PBE gives Ba3HfTi2O9 (P4mm) (-1.2% biaxial strain in the (001) plane) a volume of 13.7 Å^3/atom.
MACE-MPA-0 (machine-learned potential) predicts that ordered In₀.₇₅Ga₀.₂₅As (P3m1) has a volume of 28.4 Å^3/atom.
PBE predicts that BiCuSeO (P4/nmm) has an a-axis lattice constant of 3.955 Å, a lattice parameter c of 9.098 Å, a crystal density of 8.576 g/cm³, an avg. NN distance rNN of 2.440 Å, a shortest Cu–X distance (X in the first shell) of 2.528 Å and a maximum distance from Cu to its first-shell neighbors of 2.797 Å. Experimentally, BiCuSeO (P4/nmm) has a = 3.921, c = 8.913 Å (298 K) and a density of 8.9 g/cm³ (298 K, theoretical density from cell).
B3PW91 gives SiSn (P63mc) (+1% uniaxial strain along [1-100]) a calculated Eg^dir of 1.092 eV.
PBE gives MgSiN2 (P3m1) an elastic stiffness coefficient c33 of 313.4 GPa and an elastic stiffness coefficient c44 of 59.84 GPa.
PBE gives Cd2SeTe (R3m) (on the lattice of Hg2SeTe) (remark: doubtful: the gap is so narrow that the bands may be crossed or inverted) a calculated VBM–CBM gap of 0.13 eV.
PET-OMAD-S (machine-learned potential) predicts that ZrMoCN (R3m) (remark: without LO-TO splitting) has a highest optical phonon frequency at Γ of 632 cm⁻¹.
PBE predicts that Sc₂Os₃Co₂B₄ (Pbam) has a formation energy from the elements of -0.51 eV atom⁻¹.
PET-MAD-S 1.6 (machine-learned potential) gives W₅Ge₃ (P6₃/mcm) ((0001) biaxial strain, ε∥ = +2.25%, ε⊥ = 0) a strain energy per atom of 24.42 meV per atom and a direction-averaged in-plane stress σip (positive for tension) of 9.853 GPa.
PBE+D3(BJ) predicts that rhombohedral Sb2Se3 (R-3m) has a crystal density of 6.079 g/cm³, an avg. NN distance rNN of 2.835 Å, an a-axis lattice constant of 4.023 Å, a lattice parameter c of 28.08 Å and an avg. 1NN shell distance (Se site) of 2.888 Å. Experiment gives Sb2Se3 (R-3m) a = 4.02 Å (film, 15 nm, RHEED). Experiment gives Sb2Se3 (orthorhombic, Pnma) a density of 5.8 g/cm³.
PBE0@PBE predicts that a freestanding sheet of GeBiSbTe₄ (biaxial strain ε∥ = +2%) has a calculated Eg^dir of 1.468 eV.
PBE gives ordered InP₀.₈As₀.₂ (Imm2) (-3% strain applied along the [010] axis) a strain energy per atom of 6.477 meV per atom and a uniaxial stress (tension positive) of -2.561 GPa.
r2SCAN predicts that Cd2HgS2Te (P3m1) has a volume of 28.7 Å^3/atom.
GW (G0W0@PBE) predicts that tetragonal barium metatitanate (-0.5% strain applied along the [100] axis) has a calculated Eg^dir of 3.730 eV. Experimentally, unstrained BaTiO3 (tetragonal, P4mm) has a smallest direct gap of 3.05 eV (single crystal, 298 K, from k^2 extrapolation, optical absorption edge).
PBE predicts that ordered W₀.₅Mo₀.₅N (Cc) ((001) biaxial strain, ε = -3%) has an electronic density of states near the Fermi level (within about 0.4 eV) of 0.425 states/eV per atom, a strain energy per atom of 38.84 meV per atom and a direction-averaged in-plane stress σip (positive for tension) of -21.41 GPa.
PBEsol0 predicts that TiSiO4 (C2) has a calculated Eg^dir of 6.231 eV.